DFT results

Compound	Space group	Case	Method	Remark	Result	experiment
LiNbO3-type ZnSnO<sub>3</sub>	R3c, No. 161	Na on the Sn site (Na<sub>Sn</sub>), 25% Na substitution	r2SCAN meta-GGA	-	lattice constant a 5.252 Å; lattice constant c 14.21 Å; mean distance from the doped site to its 6 nearest neighbours 2.295 Å; change in volume per atom 0.664 %	-
tetragonal WO3	P4/ncc	Ni substituting for W, 12.5% Ni	HSE06 hybrid DFT	doubtful: a hybrid seldom loses a moment, so this one has probably kept a false state from its start	theoretical widest gap near the Fermi level 0.844 eV; theoretical gap between filled and empty levels 0.844 eV; net spin moment of the cell 0.000 μB; largest spin moment on one atom 0.006 μB	WO3 (P21/c): band gap 2.8 eV (n-type)
FeRhPd	P4/nmm	-	HSE06 hybrid DFT	doubtful: it includes the strain energy of another functional's geometry	formation energy -0.26 eV/atom	-
Cr<sub>8</sub>Ru	I4/mmm, No. 139	(110) surface, 12.1 Å thick film	DFT (PBEsol)	-	mean distance to the nearest neighbour 2.402 Å; distance between the film's outermost nuclei 10.14 Å; shortest distance between two atoms 2.313 Å	-
MgZr<sub>3</sub>N<sub>4</sub>	I4/mmm, No. 139	(100) surface, 4.5 Å thick film	HSE06 hybrid DFT	doubtful: it includes the strain energy of another functional's geometry	surface energy 1.54 J/m2	-
BaRhBiO6	P312	(11-20) surface, 10.8 Å film	DFT (PBEsol)	-	surface energy 0.62 J/m2	-
NiHfAs<sub>2</sub>	-	slab cut parallel to the (001) plane, ~13 Å thick, indexed on the ordered crystal's axes, outermost As replaced by P	DFT (PBEsol)	-	work function 4.59 eV	-
ordered In<sub>0.2</sub>Ga<sub>0.8</sub>P<sub>0.2</sub>As<sub>0.8</sub>	R3m, No. 160	(11-20) surface, 4.0 Å thick film	HSE06 hybrid DFT	-	surface energy 0.48 J/m2	-
Zr<sub>3</sub>Mn<sub>2</sub>Zn	P4/mmm, No. 123	(101) surface, 12.1 Å thick film	DFT (PBEsol)	-	mean distance to the nearest neighbour 2.675 Å; distance between the film's outermost nuclei 11.21 Å; shortest distance between two atoms 2.485 Å	-
1T-PdSe<sub>2</sub>	P-3m1, No. 164	isolated sheet, 1L	r2SCAN+D3(BJ)	-	cleavage energy 0.57 J/m2	-
BaZn	Pm-3m	(110) surface, 5.6 Å film	r2SCAN meta-GGA	-	surface energy 0.47 J/m2	-
PtAgBi2	P-3m1	-	r2SCAN-L	-	density of states within about 0.2 eV of the Fermi level 0.358 states/eV per atom; mean Fermi velocity 7.527 10⁵ m/s	-
AgCu<sub>3</sub>Al<sub>6</sub>	P3m1, No. 156	Zn on the Cu site (Zn<sub>Cu</sub>) (site 1 of 3), 1/12 substitution	DFT (PBEsol)	-	substitution energy 1.04 eV	-
Pb<sub>4</sub>CdS<sub>3</sub>Se<sub>2</sub>	I4mm, No. 107	(100) surface, 6.3 Å thick film	PET-MAD-S 1.6 (machine-learned potential)	-	surface energy 0.54 J/m2	-
CaCu<sub>8</sub>As<sub>4</sub>	I4/m, No. 87	-	DFT (PBEsol)	doubtful: it relaxed to a cell whose proportions differ from the given one's by over 8%	density of states within about 0.4 eV of the Fermi level 0.312 states/eV per atom	-
NbCo<sub>2</sub>Al<sub>3</sub>	P4/mmm, No. 123	(110) surface, 8.0 Å thick film	HSE06 hybrid DFT	-	theoretical band gap 0.00 eV	-
Y3NiIn2Ga3	P31m	-	r2SCAN meta-GGA	-	density of states within about 0.4 eV of the Fermi level 0.368 states/eV per atom	-
Ca<sub>2</sub>Mg<sub>3</sub>Ga	R-3m, No. 166	Si on the Ga site (Si<sub>Ga</sub>), 12.5% Si substitution	r2SCAN+SOC	-	density of states within about 0.4 eV of the Fermi level 0.573 states/eV per atom	-
juangodoyite Na<sub>2</sub>CuC<sub>2</sub>O<sub>6</sub>	P2<sub>1</sub>/c, No. 14	Ag on the Na site (Ag<sub>Na</sub>), 1/8 substitution	HSE12s	doubtful	theoretical widest gap near the Fermi level 4.806 eV	-
L12-ordered Fe<sub>3</sub>Pt	-	As on the Fe site (As<sub>Fe</sub>), 1/24 substitution	r2SCAN meta-GGA	doubtful: the cells may differ in a second way, such as a distortion that only some of them made, so their differences needn't come from the stated change	substitution energy 0.03 eV	-
ordered CdSe<sub>0.5</sub>Te<sub>0.5</sub>	Pmn2<sub>1</sub>, No. 31	-	TPSS	doubtful: it includes the strain energy of another functional's geometry	formation energy -0.49 eV/atom	-
FrCrN<sub>2</sub>	Fd-3m, No. 227	-	rVV10	-	density of states within about 0.4 eV of the Fermi level 0.430 states/eV per atom	-
rhombohedral LaGaO<sub>3</sub>	R-3c, No. 167	-	DD-PBE0	-	theoretical widest gap near the Fermi level 5.938 eV; theoretical gap between filled and empty levels 5.938 eV	LaGaO3 (Pnma): band gap 4.4 eV
Zr<sub>3</sub>S<sub>3</sub>Se<sub>2</sub>Te	P3m1, No. 156	-	r2SCAN+D3(BJ)	-	density of states within about 0.4 eV of the Fermi level 0.243 states/eV per atom	-